Simulation summary

| formula | symmetry | case | functional | remark | result | experiment |
|---|---|---|---|---|---|---|
| CuAlO2 (cuprous aluminate) | No. 194 | on the lattice of CuGaO2 | DFT (PBEsol) | - | static dielectric constant 10.1 | unstrained CuAlO2 (R-3m): static permittivity 9.3 (single crystal, in the basal plane, infrared reflectance and fringe fit) |
| TlBiSe2 (thallium bismuth selenide) | No. 166 | - | LAK | - | effective mass of electrons 0.18 m_e | - |
| LaCuOSe | P4/nmm | - | r2SCAN meta-GGA | - | m_h* (harmonic average over directions) 0.676 m_e | LaCuOSe (P4/nmm): hole mass 1.6 m_e (1.7e+21 carriers per cm³, 298 K, Mg-doped, degenerate p-type, epitaxial film, free-carrier absorption) |
| Pt2GeSi2 | I4/mmm | - | DFT (PBE) | - | DOS near E_F (about ±0.2 eV) 0.248 states/eV per atom | - |
| SnSi | No. 51 | -3% biaxial strain in the (010) plane | DFT (PBEsol) | - | DOS near E_F (about ±0.2 eV) 0.184 states/eV per atom; strain energy per atom 13.75 meV/atom; average in-plane normal stress (+ tensile, − compressive) -2.440 GPa | - |
| Gd4Co3Ga16 | No. 123 | - | PBE+U | - | maximum local spin moment 6.920 Bohr magnetons | - |
| hcp Cd | P63/mmc | - | DFT-LDA | without LO-TO splitting | highest Γ-point phonon frequency 112 cm^-1 | - |
| Pb2FeO3F | P4/nmm | - | PBE+U | - | a 3.963 Å; unit cell dimension c 13.38 Å | - |
| ScGaN2 | No. 156 | +1.8% shear strain between [11-20] and [0001] | DFT (PBE) | - | effective mass of electrons 0.27 m_e | - |
| Fe2Ru3Ni3 | No. 47 | - | DFT (PBEsol) | - | a 3.562 Å; cell length b 3.615 Å; unit cell dimension c 7.295 Å; density ρ 10.45 g/cm³; mean nearest-neighbour distance 2.535 Å; minimum first-shell distance around Ni 2.534 Å | - |
| W6AlSiC4 | No. 187 | on the lattice of Ti6AlSiC4 | DFT-LDA | - | DOS near E_F (about ±0.4 eV) 0.621 states/eV per atom | - |
| GeSi7 | No. 146 | - | DFT-LDA | without LO-TO splitting | highest Γ-point phonon frequency 455 cm^-1 | - |
| IrNiGe2 | No. 31 | +1% biaxial strain in the (001) plane | PET-OMat-S (machine-learned potential) | - | V/N 15.1 Å3/atom | - |
| K2PdC2 | P-3m1 | +2.4% uniaxial strain along [0001], other dimensions held | HSE06 hybrid DFT | - | calculated E_g (direct) 2.430 eV | unstrained K2PdC2 (P-3m1): smallest direct gap 2.55 eV (powder, diffuse reflectance) |
| Al3B3N4Sb2 | No. 156 | - | rev-vdW-DF2 | - | ΔH_f 0.00 eV/atom | - |
| PbCd5Se6 | No. 156 | -1.2% biaxial strain in the (0001) plane | DFT (PBE) | - | a 4.357 Å; unit cell dimension c 22.61 Å; density ρ 5.552 g/cm³; mean nearest-neighbour distance 2.693 Å; minimum first-shell distance around Pb 2.903 Å; distance from Pb to its farthest first-shell neighbor 3.133 Å | - |
| L12 PtNi3 | Pm-3m | on the lattice of PtCu3 | EAM (force field) | without LO-TO splitting | highest Γ-point phonon frequency 270 cm^-1 | - |
| InNO4 | No. 152 | - | DFT (PBEsol) | - | effective mass of electrons 0.32 m_e | - |
| CaZrNi4Ge4 | No. 12 | -0.5% biaxial strain in the (100) plane | DFT (PBEsol) | - | a 10.63 Å; cell length b 3.909 Å; unit cell dimension c 7.828 Å; density ρ 7.204 g/cm³; mean nearest-neighbour distance 2.439 Å; minimum first-shell distance around Ge 2.285 Å | - |
| ZnO (zinc oxide) | No. 136 | +1% biaxial strain in the (001) plane | r2SCAN meta-GGA | - | frequency of the lowest Γ-point optical mode (negative values denote imaginary frequencies) 68.88 cm^-1 | - |
| Pb2LaBiO6 | P4/mmm | - | DFT (PBE) | - | V/N 17.6 Å3/atom | - |
| TaSiCSn | No. 25 | - | DFT (PBE) | - | density ρ 8.257 g/cm³; mean nearest-neighbour distance 2.145 Å; a 2.985 Å; cell length b 3.116 Å; unit cell dimension c 7.344 Å; mean Ta-site bond distance (CN = 2) 2.706 Å | - |
| Hf3ZrO8 | No. 111 | - | DFT (PBE) | - | a 5.087 Å; unit cell dimension c 5.241 Å; density ρ 9.238 g/cm³; mean nearest-neighbour distance 2.063 Å | - |
| wurtzite InAs | P63mc | - | GFN1-xTB (tight binding) | - | V/N 28.1 Å3/atom | InAs (F-43m): volume 27.79 Å³/atom (diffraction) |
| Yb2Ti2O7 | Fd-3m | +4.5% biaxial strain in the (001) plane | DFT (PBEsol) | - | density ρ 7.053 g/cm³; mean nearest-neighbour distance 2.035 Å; minimum first-shell distance around Ti 1.967 Å; distance from Ti to its farthest first-shell neighbor 1.997 Å; lattice strain perpendicular to the (001) planes -2.861 % | unstrained Yb2Ti2O7 (Fd-3m): density 7310 kg/m³ |
| Pb2TeS | No. 166 | +1.5% biaxial strain in the (0001) plane | DFT (PBE) | without LO-TO splitting | highest Γ-point phonon frequency 155 cm^-1 | - |
| LiNiRuO4 | No. 4 | - | PBE+U | - | V/N 10.8 Å3/atom | - |
| K5CuSb2 | No. 166 | - | DFT (PBEsol) | doubtful | mean electronic dielectric constant ε_∞ 6.748; isotropically averaged refractive index n(λ → ∞) 2.598 | - |
| YAlN2 | No. 123 | at 3 GPa | DFT (PBE) | - | modulus of rigidity (Hill average) 137.1 GPa; Young's modulus (Voigt–Reuss–Hill average) 330.1 GPa; elastic tensor component C11 372.9 GPa; elastic tensor component C12 75.39 GPa; elastic tensor component C13 103.9 GPa | - |
| rock-salt cadmium sulphide | - | - | DFT (PBE) | - | modulus of rigidity (Hill average) 33.74 GPa; Young's modulus (Voigt–Reuss–Hill average) 87.58 GPa; Voigt-Reuss-Hill Poisson ratio ν_VRH 0.298; longitudinal wave velocity of the polycrystalline aggregate 4.513 km/s; polycrystalline shear wave velocity 2.421 km/s; elastic Debye temperature θ_D 292.5 K | CdS (P63mc): Young's modulus 45 GPa, transverse speed of sound 1.79 km/s, Debye temperature 216 K (calorimetric, low-temperature limit, T = 0; Mn impurity present); CdS (hexagonal, P63mc): shear modulus 15 GPa (polycrystal, 293 K), Poisson's ratio 0.38 (293 K, polycrystal average from single-crystal data); CdS (hexagonal, point group 6mm, P63mc): longitudinal speed of sound 4500 m/s (single crystal, extensional mode) |
| ScPb2TaO6 | No. 25 | +2% uniaxial strain along [001], other dimensions held | DFT (PBE) | doubtful | m_h* (harmonic average over directions) 0.637 m_e | - |
| Li5TaO5 | No. 12 | +1.6% uniaxial strain along [100], other dimensions held | DFT (PBE) | - | strain energy per atom 0.996 meV/atom; uniaxial stress (+ tensile, − compressive) 2.503 GPa | - |